According to PW91, the chromium iron boride CrFeB4 (P-6m2) (-1% [1-100] uniaxial strain) has a density of states within about 0.2 eV of the Fermi level of 0.473 states/eV per atom.

At the DFT-LDA level, WTeO3Se3 (Cmm2) shows a density of states within about 0.2 eV of the Fermi level of 0.601 states/eV per atom.

According to r²SCAN+D3(BJ), CsZnAs3O6 (R3) (remark: doubtful) has a hole mass (harmonic mean over directions) of 1.300 m_e.

According to SCAN, ordered Ta0.6Nb0.4C (Cm) (in the Ta3Nb2N5 lattice) has a density of states within about 0.2 eV of the Fermi level of 0.666 states/eV per atom.

At the DFT-LDA level, In3Al3N4As2 (P3m1) shows an energy of formation of -0.40 eV/atom.

According to r²SCAN, MnPS3 (C2/m) has a largest spin moment on one atom of 4.252 μB. Measurements on it find an ordered moment of 4.43 μB (monoclinic layered, antiferromagnetic, for Mn, neutron powder diffraction).

According to DFT-LDA, ScSbSeTe2 (R3m) has an elastic constant C44 of 33.89 GPa, a Poisson's ratio (Hill average) of 0.238, a longitudinal speed of sound in a polycrystal of 3.740 km/s, a transverse speed of sound in a polycrystal of 2.192 km/s and an elastic Debye temperature of 240.1 K.

At the GGA-PBE level, ordered AlAs0.5Sb0.5 (P3m1) shows a lowest optical phonon at the zone centre (negative if imaginary) of 56.37 cm⁻¹.

At the PET-OMat-S (machine-learned potential) level, the calcium copper vanadium oxide CaCuV4O12 (P-1) (-1.5% equibiaxial strain in (001)) shows an energy relative to the unstrained cell of 1.596 meV/atom and a mean in-plane stress, positive in tension of -1.177 GPa.

According to SevenNet-0 (machine-learned potential), the indium palladium germanide In2Pd3Ge (R-3m) has a shear modulus (Hill average) of 15.28 GPa, a Young's modulus (Hill average) of 44.00 GPa, an elastic constant C11 of 144.5 GPa, an elastic constant C12 of 103.0 GPa, an elastic constant C13 of 102.5 GPa and an elastic constant C33 of 205.4 GPa.

According to vdW-DF-C09, GeSi2C3 (P3m1) (on the lattice of SnSi2C3) has a calculated smallest direct gap of 3.162 eV.

According to PBE+D3(BJ), 1T-platinum(IV) selenide (+0.8% equibiaxial strain in (0001)) has a density of states within about 0.2 eV of the Fermi level of 0.240 states/eV per atom, a mean Fermi velocity of 4.800 10⁵ m/s, an energy relative to the unstrained cell of 1.531 meV/atom and a mean in-plane stress, positive in tension of 1.535 GPa.